RbTaVO5F (Cc) / r²SCAN / volume: 15 Å³/atom
TaVO5 (P4/n) / r2SCAN+rVV10 / volume: 13 Å³/atom; vs observed: TaVO5 (Pnma): volume 16.19 Å³/atom (diffraction)
InGa2Se4 (Cc, monoclinic) / r2SCAN+rVV10 / volume: 27 Å³/atom
Gd7Mo7O30 (R-3, rhombohedral) / r2SCAN+U / volume: 12 Å³/atom
Mg4Pd4GeSb3 (P-43m, cubic) / r2SCAN+rVV10 / volume: 20 Å³/atom
calcite LuBO3 / PBE0 / volume: 11 Å³/atom; vs observed: volume 11.31 Å³/atom (diffraction)
zincblende MgS / HSE / volume: 23 Å³/atom; vs observed: MgS (Fm-3m): volume 17.61 Å³/atom (diffraction)
SiO2S (R-3m) / r²SCAN / volume: 15 Å³/atom